tetragonal FeSb2F12 [I-42d]; PBE+U; atomic volume 16.7 Å3/atom
Ti3WIrCu5 [Amm2], at 8 GPa; vdW-DF-C09; atomic volume 13.0 Å3/atom
orthorhombic Sn2ZrTiO6 [Pmm2], +1% uniaxial deformation along [001]; MACE-MPA-0 (machine-learned potential); atomic volume 15.1 Å3/atom
Pr2NiTiO6 [Fm-3m], at 8 GPa; MACE-MPA-0 (machine-learned potential); atomic volume 11.6 Å3/atom
rhombohedral IGZO [R3m], +2.4% uniaxial deformation along [11-20]; DFT (PBE); atomic volume 12.3 Å3/atom
tetragonal IrNiCu4Ga4 [P4mm], -1.5% uniaxial deformation along [001]; SevenNet-l3i5 (machine-learned potential); atomic volume 13.3 Å3/atom
tetragonal Th3Ge2 [P4/mbm], biaxially strained by -2.25% in the (001) plane; PET-OMat-S (machine-learned potential); atomic volume 26.0 Å3/atom [experiment: unstrained Th3Ge2 (P4/mbm): volume = 26.51 Å³/atom (diffraction)]
orthorhombic WVN2 [Pmm2]; PET-OMAD-S (machine-learned potential); atomic volume 9.3 Å3/atom
monoclinic Sc4In4AlGaN10 [Pm]; PET-MAD-S 1.6 (machine-learned potential); atomic volume 11.3 Å3/atom
NaTaO3 [R3c]; DFT (PBEsol); atomic volume 11.9 Å3/atom [experiment: NaTaO3 (Pnma): volume = 12.54 Å³/atom (diffraction)]
CsCl-type ruthenium monosilicide; DFT (PBEsol); atomic volume 12.3 Å3/atom
tetragonal hafnia, at p = 2.5 GPa; PET-OMAD-S (machine-learned potential); atomic volume 10.7 Å3/atom [experiment: HfO2 (P21/c) at ambient pressure: volume = 11.53 Å³/atom (diffraction)]
cubic Na4Br3Cl [Pm-3m], biaxially strained by +1% in the (001) plane; optB88-vdW; atomic volume 26.1 Å3/atom
monoclinic PtNiGeSi [Pm]; WC; atomic volume 14.3 Å3/atom
InGaAl2O6 [R3], -0.75% biaxial strain in the (0001) plane; DFT (PBEsol); atomic volume 9.7 Å3/atom
orthorhombic TaNbS5 [Imma], at p = 0.5 GPa; PET-OMat-S (machine-learned potential); atomic volume 24.9 Å3/atom
MgBe2As2 [P-3m1]; MACE-MPA-0 (machine-learned potential); atomic volume 16.3 Å3/atom
delta-HAlO2 [Pnnm]; DFT (PBE); atomic volume 7.1 Å3/atom [experiment: HAlO2 (Pnma): volume = 7.38 Å³/atom (diffraction)]
hexagonal Pt4SiGe [P-6m2]; PET-OMat-S (machine-learned potential); atomic volume 15.6 Å3/atom
orthorhombic FeCoNi [Imm2], biaxially strained by +1% in the (001) plane; DFT (PBE); atomic volume 11.3 Å3/atom
chalcopyrite copper indium diselenide, at p = 0.5 GPa; DFT-LDA; atomic volume 23.5 Å3/atom [experiment: CuInSe2 (I-42d) at ambient pressure: volume = 24.29 Å³/atom (diffraction)]
orthorhombic GeSi2O6 [C222]; DFT (PBEsol); atomic volume 14.6 Å3/atom
orthorhombic AlIn2GaAs2Bi2 [Pmm2]; DFT-LDA; atomic volume 29.0 Å3/atom
CdZn2Se3 [P3m1]; Stillinger-Weber (force field); atomic volume 24.3 Å3/atom